Simulation summary

At the HSE level, Ag6SbAsS6 [R3] shows a theoretical Eg (direct) of 2.45 eV.

According to HSE, Rb2HfBr6 [P6_3mc] has a theoretical Eg (direct) of 4.28 eV.

At the HSE level, SrZnSn2O6 [R3] shows a theoretical Eg (direct) of 4.34 eV, a mass density of 5.47 g/cm3 and a ΔE vs. competing phases of 31 meV/atom.

According to r2SCAN+rVV10, Tl3AsTe3 [R3m] has a theoretical Eg (direct) of 0.48 eV.

At the HSE level, SrAgP [P63/mmc] shows a theoretical Eg (direct) of 0.90 eV.

According to HSE, Cd3Te3O8Cl2 [P2_12_12] has a theoretical Eg (direct) of 3.53 eV and a theoretical energy gap including spin-orbit interaction of 3.50 eV.

At the r²SCAN level, PbO (lead(II) oxide) [P4/nmm] shows a theoretical Eg (direct) of 2.53 eV. As measured, PbO (P4/nmm) has a smallest direct gap of 2.84 eV (300 K, optical absorption).

At the HSE level, YAuO2 [R-3m] shows a theoretical Eg (direct) of 3.60 eV, a theoretical energy gap including spin-orbit interaction of 3.32 eV, a mass density of 8.02 g/cm3 and a ΔE vs. competing phases of 30 meV/atom.

At the HSE level, NaSrGaH6 [F-43m] shows a theoretical Eg (direct) of 3.22 eV.

According to r²SCAN, CsLa(SO4)2 (cesium lanthanum sulfate) [P2_1/c] has a theoretical Eg (direct) of 5.28 eV.

At the HSE level, CsBrF4 (cesium tetrafluorobromate) [Immm] shows a theoretical Eg (direct) of 5.08 eV.

According to HSE, Rb6Na2Sb2S9 [P-3m1] has a theoretical Eg (direct) of 2.03 eV.